First-principles data

When a two-dimensional (2D) nanosheet of SnZnSe2 is calculated with PBEsol+D3(BJ), the theoretical electronic band gap is 1.37 eV.
When Sc5Hf3C8 in R-3m, #166 (cell parameters taken from Sc5Hf3N8) is calculated with DFT-HSE06, the theoretical electronic band gap is 0.00 eV.
When ordered PbCdS0.5Se1.5 in Cm, #8 (under 4.5 GPa) is calculated with DFT-HSE06, the theoretical electronic band gap is 0.94 eV.
When HfO in P-62m, #189 (-2% [11-20] uniaxial strain) is calculated with HSE12s+SOC, the theoretical electronic band gap is 0.43 eV.
When Pb5S2SeTe2 in I4mm (+1% biaxial strain in the (110) plane) is calculated with DFT-PBEsol, the theoretical electronic band gap is 0.52 eV.
When CoNiSi4 in Pmmn, #59 (biaxially strained by -1.5% in the (100) plane) is calculated with DFT-PBEsol, the theoretical electronic band gap is 0.00 eV.
When ZrRuCoAl in F-43m, #216 (cell parameters taken from ZrRuCoGa) is calculated with HSEsol (remark: doubtful), the theoretical electronic band gap is 0.63 eV.
We ran HSE03 on Zr3W2 in I4/mmm (+1.6% uniaxial strain along [001], other dimensions held) and found that its theoretical electronic band gap is 0.00 eV.
We ran r2SCAN+rVV10 on Sr4Rh3P in Pmm2, #25 and found that its theoretical electronic band gap is 0.00 eV.
When In5Al3As4Sb4 in R3m is calculated with BEEF-vdW, the theoretical electronic band gap is 0.00 eV.
We ran DFT-HSE06 on LiAg2Cl3 in Fmmm, #69 and found that its theoretical electronic band gap is 2.74 eV.
We ran DFT-HSE06 on Pb3Be2S5 in R3m and found that its theoretical electronic band gap is 0.69 eV.
We ran DFT-PBEsol on NbW3Mo in Fmm2, #42 (under 4 GPa) and found that its theoretical electronic band gap is 0.00 eV.
We ran rev-vdW-DF2 on W3SnSe8 in P-6m2, #187 and found that its theoretical electronic band gap is 0.00 eV.
We ran SOGGA11-X on ordered In0.25Al0.75As0.125P0.125Sb0.75 in Cm, #8 (biaxially strained by -4.5% in the (001) plane) and found that its theoretical electronic band gap is 1.96 eV.
We ran DFT-HSE06 on ordered Si0.5Ge0.5 in P-4m2, #115 and found that its theoretical electronic band gap is 0.97 eV. When Si0.5Ge0.5 (alloy, amorphous) is measured, the optical gap is 1.43 eV (film, hydrogenated a-Si,Ge:H, about 50 at.% Ge, magnetron sputtered, Tauc plot).
We ran optPBE-vdW on MgAgZn2Se4 in C2 and found that its theoretical electronic band gap is 0.00 eV.
We ran DFT-r2SCAN on CsPo in F-43m, #216 and found that its theoretical electronic band gap is 0.00 eV.
We ran HSEsol on Ba4IrO6 in R-3c, #167 and found that its theoretical electronic band gap is 1.09 eV.
When BaGa2GeO6 in R-3, #148 is calculated with DFT-HSE06, the theoretical electronic band gap is 5.18 eV.
We ran AM05 on MgZr4N5 in Immm, #71 and found that its theoretical electronic band gap is 0.00 eV.
When RuN3O3I in P63mc (on the lattice of RuN3O3Br) is calculated with DD-RSH-CAM+SOC, the theoretical electronic band gap is 2.90 eV.
When CdGaPSe in R3m, #160 is calculated with GW (G₀W₀@r2SCAN), the theoretical electronic band gap is 1.63 eV.
We ran AM05 on BiSCl in Pnma, #62 (cell parameters taken from BiSBr) and found that its theoretical electronic band gap is 1.83 eV. Measurements on unstrained BiSCl (Pnma) find a band gap of 1.89 eV (experimental value quoted from Springer Materials).